Calculations on monoclinic MgWO4 with BEEF-vdW yield an average volume per atom of 11.4 Å³/atom. In experiments on it, the volume is 10.98 Å³/atom (diffraction). Calculations on cubic HfRh (space group Pm-3m) with OFR2 yield an average volume per atom of 16.9 Å³/atom. In the lab, it shows a volume of 16.80 Å³/atom (diffraction). Calculations on vacancy-ordered double perovskite Cs2TeI6 with AM05 yield an enthalpy of formation of -0.81 eV/atom. Calculations on NiCr2O4 (space group Fd-3m) with r2SCAN+D4 yield a m_spin(Ni) of 1.57 Bohr magnetons and a m_spin(Cr) of 2.37 Bohr magnetons. In experiments on NiCr2O4 (Fddd), the ordered moment is 1.83 μB (for Ni, 2 K, neutron powder diffraction) and the ordered moment is 1.49 μB (for Cr, 2 K, neutron powder diffraction). With r2SCAN0, we obtain for monoclinic Zn2MoO4(TeO3) (space group P21) (using the r²SCAN-relaxed structure) a calculated energy band gap of 5.80 eV. With G0W0@r2SCAN, we obtain for α-NbO2 (using the r²SCAN-relaxed structure) a calculated energy band gap of 1.27 eV. In the lab, it shows a band gap of 0.88 eV. Calculations on Ba2Cu3O4Cl2 (space group I4/mmm) with PBEsol yield a m_spin(Cu) of 0.40 Bohr magnetons. Experimentally, Ba2Cu3O4Cl2 (I4/mmm) has an ordered moment of 0.58 μB (for Cu, 5 K, neutron powder diffraction). With PBEsol, we obtain for trigonal RbAg2SbS4 (space group P3221) a unit-cell parameter a of 6.592 angstrom and a c of 16.530 angstrom. In the lab, it shows a = 6.63, c = 16.7 Å (crystal structure determination). Calculations on CaCu5-type LaNi5 with vdW-DF2 yield a compression modulus of 112 GPa. In experiments on it, the bulk modulus is 126.8 GPa (single crystal). With rev-vdW-DF2, we obtain for orthorhombic Sr4V2O4(Se2O5)(SeO3)4 (space group Fdd2) a calculated minimum vertical gap between the valence and conduction bands of 2.63 eV. As measured, Sr4V2O4(Se2O5)(SeO3)4 (Fdd2) has a band gap of 2.66 eV (powder, UV-vis diffuse reflectance). With RPBE, we obtain for gupeiite (Fe3Si) a sound velocity, longitudinal of 6.60 km s⁻¹, a transverse sound velocity of 3.42 km s⁻¹ and a θ_D of 496 K. Experiment gives it a Debye temperature of 437 K (calorimetric). Calculations on calcite-type NiCO3 with B3LYP (remark: in its own antiferromagnetic order) yield a total magnetic moment per atom of 0.00 μB per atom. Calculations on hausmannite (Mn3O4) with PBE+U (remark: the highest polar mode's) yield a Γ-point TO mode frequency of 571 cm⁻¹. Calculations on orthorhombic ZnGeN2 (space group Pna21) with HSE06 yield an average volume per atom of 11.4 Å³/atom. As measured, it has a volume of 11.40 Å³/atom (diffraction). Calculations on monoclinic PbCu2O2 (space group C2/c) (using the r²SCAN-relaxed structure) with DD-r2SCANH with spin-orbit coupling yield a calculated minimum vertical gap between the valence and conduction bands of 1.65 eV. In the lab, PbCu2O2 (C2/c) shows a band gap of 1.7 eV (powder, optical measurement). With SCAN, we obtain for Cr5B3 (space group I4/mcm) an average volume per atom of 9.0 Å³/atom. In the lab, it shows a volume of 9.91 Å³/atom (diffraction). Calculations on half-Heusler TiCoSb (space group F-43m) with HSE06, corrected for spin-orbit coupling yield an enthalpy of formation of -0.54 eV/atom. Calculations on cyanospinel K2Zn(CN)4 with HSEsol yield a calculated minimum vertical gap between the valence and conduction bands of 7.90 eV. Calculations on red bronze KMo3O9 (space group C2/m) with RPBE yield a m_spin(Mo) of 0.00 Bohr magnetons. With r2SCAN+D4, we obtain for orthorhombic Cs4Ge(P2Se6)2 (space group Pca21) a calculated minimum vertical gap between the valence and conduction bands of 1.66 eV. Calculations on MoPt2-type VPt2 (space group Immm) with revPBE+D3 yield an enthalpy of formation of -0.56 eV/atom. Measurements on VPt2 (Immm) find a formation enthalpy of -111.6 kJ/mol (direct synthesis calorimetry at 1473 K). Calculations on PbBi2S4 (space group Pnma) with r2SCAN+D4 yield an enthalpy of formation of -0.52 eV/atom. With AM05, we obtain for monoclinic Mg7Si4O14(OH)2 (space group C2) a compression modulus of 133 GPa. Experimentally, Mg1.75SiH0.5O4 (alloy, hydrous wadsleyite, Imma) has a bulk modulus of 153 GPa (single crystal, isothermal, K' fixed at 4, high-pressure X-ray diffraction). With revPBE, we obtain for zircon LuVO4 (remark: without LO-TO splitting) an ω_max(Γ) of 868 cm⁻¹. In the lab, it shows a highest zone-centre phonon of 901 cm⁻¹ (Raman). Calculations on cubic CdIn2S4 (space group Fd-3m) with r2SCAN0 yield a unit-cell parameter a of 10.858 angstrom. Experimentally, it has a = 10.854 Å (powder X-ray diffraction). With PBE, we obtain for BiMn2O5 (space group Pbam) an average volume per atom of 11.8 Å³/atom. When it is measured, the volume is 11.59 Å³/atom (diffraction). With r2SCAN, we obtain for rock-salt LaTe a unit-cell parameter a of 6.494 angstrom. As measured, it has a = 6.429 Å (NaCl type). Calculations on perovskite KCuF3 (space group I4/mcm) with r2SCAN (remark: the highest of several in any direction; with HSE06's ε∞) yield a zone-center LO phonon frequency of 565 cm⁻¹. With r2SCAN, we obtain for α-Na2B4O7 (space group P-1) a cohesive energy of 6.13 eV/atom. Calculations on chalcopyrite ZnSiP2 (space group I-42d) with r2SCAN+D3 yield a total (electronic + ionic) dielectric constant of 11.1. As measured, it has a static permittivity of 11.2. Calculations on Eu3In2P4 (space group Pnnm) with BEEF-vdW yield a m_spin(Eu) of 6.82 Bohr magnetons. Calculations on cubic TiBr4 with r2SCAN0 yield a calculated minimum vertical gap between the valence and conduction bands of 4.99 eV.